Simulation summary

With hybrid DFT (HSE06), we obtain for Al7P2As3Sb2 (R3m) ((10-10) plane strained biaxially by +3%, remaining dimensions unchanged) a calculated direct band gap of 0.910 eV, an E_strain of 22.25 meV atom⁻¹ and a mean in-plane normal stress in the tension-positive convention of 4.662 GPa.
Calculations on zinc blende ZnS (F-43m) ((110) plane strained biaxially by +2%, remaining dimensions unchanged) with DD-PBE0 yield a calculated direct band gap of 3.128 eV. In experiments on unstrained ZnS (sphalerite, F-43m), the band gap is 3.6 eV (at Γ).
Calculations on NaAgF6 (R-3) with GW (G0W0 from HSE06) yield a calculated direct band gap of 6.083 eV.
With PBEsol+D3(BJ)+SOC, we obtain for KHS (R3m) a calculated direct band gap of 3.069 eV.
Calculations on BaSnZr2O6 (Imm2) with rSCAN yield a calculated direct band gap of 3.327 eV.
With B3PW91, we obtain for Cd2HgZnSe4 (Cm) ((001)-plane biaxial strain: -0.8%) a calculated direct band gap of 1.403 eV.
With hybrid DFT (HSE06), we obtain for SnSi2 (P2/m) a calculated direct band gap of 0.458 eV.
Calculations on Pb2HfSnO6 (R3) with rMGGAC yield a calculated direct band gap of 3.921 eV.
Calculations on AgInGeO4 (I-4) with GW (G0W0 from r²SCAN) yield a calculated direct band gap of 2.707 eV.
Calculations on half-Heusler HfPtGe ((111)-plane biaxial strain: +0.8%) with B3PW91 yield a calculated direct band gap of 2.151 eV.
With hybrid DFT (HSE06), we obtain for Li4CaSb2 (R-3m) a calculated direct band gap of 2.179 eV.
With hybrid DFT (HSE06), we obtain for NaAgF2 (P21/m) (+2% uniaxial strain along [100]) a calculated direct band gap of 3.194 eV.
With DD-r²SCANH, we obtain for NaIrS2 (P-3m1) a calculated direct band gap of 2.219 eV.
With DSH, we obtain for Cs3TeF (Pm-3m) a calculated direct band gap of 3.836 eV.
Calculations on LuSbI6 (C2) ((001)-plane biaxial strain: +1%) with RS-DDH yield a calculated direct band gap of 3.600 eV.
Calculations on Ra2ZrSnO6 (Fm-3m) ((001)-plane biaxial strain: -1%) with r²SCAN+D3(BJ) yield a calculated direct band gap of 4.599 eV.
Calculations on half-Heusler HfIrSb (F-43m) with DFT (LDA) yield a calculated direct band gap of 1.181 eV.
With HSE06+D3(BJ), we obtain for In2Se5S (P1) (+2% strain applied along the [001] axis) a calculated direct band gap of 1.464 eV, an E_strain of 1.041 meV atom⁻¹ and a uniaxial stress (+ tensile, − compressive) of 0.616 GPa.
With evGW0@r²SCAN, we obtain for Al4NAs2P (I-4) a calculated direct band gap of 1.825 eV.
With DFT (r2SCAN), we obtain for MgAg2SnS4 (I-42m) a calculated direct band gap of 0.971 eV.
With hybrid DFT (HSE06), we obtain for Ca2SF2 (P-3m1) (+3% shear strain between [0001] and [1-100]) a calculated direct band gap of 4.754 eV, an E_strain of 2.390 meV atom⁻¹ and a tangential stress of 1.456 GPa.
With DFT (PBEsol), we obtain for InGaZnO4 (R3m) (+2% biaxial strain in the (0001) plane) a calculated direct band gap of 1.131 eV. In experiments on unstrained InGaZnO4 (R-3m), the band gap is 3.27 eV (powder, optical gap).
With LC-ωPBE, we obtain for Hf2N2S (I4/mmm) a calculated direct band gap of 7.724 eV.
Calculations on BaMgTe2 (Cmcm) with hybrid DFT (HSE06) yield a calculated direct band gap of 2.444 eV.
Calculations on MoN2 (P-6m2) (at 10 GPa) with WC yield a calculated direct band gap of 1.331 eV.
With DD-PBE0+SOC, we obtain for Cs3AsO4 (P63) a calculated direct band gap of 6.199 eV.
Calculations on LaAlSe2 (Pmn21) with DFT (r2SCAN) yield a calculated direct band gap of 1.647 eV.
Calculations on Ba4Zr3PbO12 (Im-3m) (+1.6% uniaxial strain along [111]) with r²SCANh yield a calculated direct band gap of 3.723 eV, an E_strain of 2.588 meV atom⁻¹ and a uniaxial stress (+ tensile, − compressive) of 3.459 GPa.
With GW (G0W0 from r²SCAN), we obtain for KCd2AlSe4 (I-4) (at 2 GPa) a calculated direct band gap of 2.533 eV.
With hybrid DFT (HSE06), we obtain for Pb3GeS4 (R-3m) (constrained to the Pb3SnS4 lattice) a calculated direct band gap of 0.869 eV.
Calculations on ScAlN2 (Pmc21) (uniaxially strained by +1.5% along [010], zero transverse strain) with GLLB-SC yield a calculated direct band gap of 3.790 eV.
Calculations on Zr3S5Se (Cm) with HSE06+D3(BJ) yield a calculated direct band gap of 1.343 eV.